DFT results

With HSE06+D3, we obtain for triclinic C12H4P2Se2 (P-1, #2) a volume of 15 Å³ per atom. Calculations on tetragonal Fe3GeO4 (I-42m, #121) with SevenNet-0 (machine-learned potential) (remark: not the ground state) yield an elastic constant C11 of 136.4 GPa, an elastic constant C12 of 131.3 GPa, an elastic constant C13 of 131.4 GPa, an elastic constant C33 of 133.2 GPa and an elastic constant C44 of -66.93 GPa. Calculations on tetragonal SmNiRuGe2 (I-4m2, #119) (at 4.5 GPa) with PET-OMat-S (machine-learned potential) yield a volume of 17 Å³ per atom. With PET-OMAD-S (machine-learned potential), we obtain for tetragonal IrRh6In (P4/mmm, #123) (+1.5% uniaxial strain along [001]) an energy relative to the unstrained cell of 2.444 meV/atom and a uniaxial stress, positive in tension of 3.714 GPa. With SCAN, we obtain for BaCaAl4O8 (Pm) a volume of 11 Å³ per atom. With GGA-PBEsol, we obtain for orthorhombic V2Ni3Pd3 (Fmmm, #69) (on the lattice of V2Pd3Au3) a longitudinal speed of sound in a polycrystal of 4.000 km/s, a transverse speed of sound in a polycrystal of 2.473 km/s and an elastic Debye temperature of 327.3 K. With GGA-PBEsol, we obtain for Pu2Pt2Ge (P4/mbm) (remark: not the ground state) a bulk modulus of 121 GPa. With TM, we obtain for hexagonal FeCoSi (P6_3/mmc, #194) a calculated band gap of 0.0 eV. With r2SCAN+D3(BJ), we obtain for 3R-tantalum diselenide (at 2 GPa) a density of states within about 0.2 eV of the Fermi level of 0.751 states/eV per atom and a mean Fermi velocity of 2.836 10⁵ m/s. With DD-r2SCANH, we obtain for cubic ScGaBr6 (Fm-3m, #225) a calculated band gap of 2.1 eV. With HSE, we obtain for orthorhombic Li2HgSiS2Se2 (Aem2, #39) a volume of 23 Å³ per atom. Calculations on orthorhombic lead hafnate (Ima2, #46) (+1.5% shear strain between [001] and [010]) with DFT-LDA yield a calculated smallest direct gap of 2.130 eV. Measurements on unstrained PbHfO3 (perovskite, Pbam) find a band gap of 3.4 eV (optical measurement).